First-principles data

TmNi2In3 (space group Imm2) by r2SCAN meta-GGA → atomic volume 18.9 Å3/atom
monoclinic strontium manganite (space group C2/m, #12) by r2SCAN meta-GGA → atomic volume 11.5 Å3/atom [experimental value: SrMnO3 (P63/mmc): volume = 11.64 Å³/atom (diffraction)]
cubic Ac₂CuNiO₆ (space group Fm3̄m, #225) by r2SCAN meta-GGA → atomic volume 11.9 Å3/atom
orthorhombic BaCu₂O₃ (space group Cmmm, #65) by r2SCAN+rVV10 → atomic volume 14.7 Å3/atom
wolframite InTaO4 (space group P2/c) by r2SCAN meta-GGA → atomic volume 12.1 Å3/atom [experimental value: volume = 11.98 Å³/atom (diffraction)]
tetragonal CsCo₂S₂ (space group I4/mmm, #139) by r2SCAN+rVV10 → atomic volume 20.3 Å3/atom
tetragonal K₂MgMnF₆ (space group P4/mmm, #123) by r2SCAN+U → atomic volume 13.7 Å3/atom
LiTl2CrCl6 (space group P-3m1) by r2SCAN+U → atomic volume 25.0 Å3/atom
trigonal MgAl₂Se₄ (space group P3̄m1, #164) by r2SCAN+rVV10 → atomic volume 23.9 Å3/atom
tetragonal Y₄MgCu₂Bi (space group I4/mcm, #140) by r2SCAN meta-GGA → atomic volume 24.7 Å3/atom
trigonal Ta₂Be₁₀C₇ (space group P3̄m1, #164) by r2SCAN+rVV10 → atomic volume 7.7 Å3/atom
cubic Cs₂NaVCl₆ (space group Fm3̄m, #225) by r2SCAN+rVV10 → atomic volume 26.9 Å3/atom [experimental value: volume = 27.72 Å³/atom (296 K, diffraction)]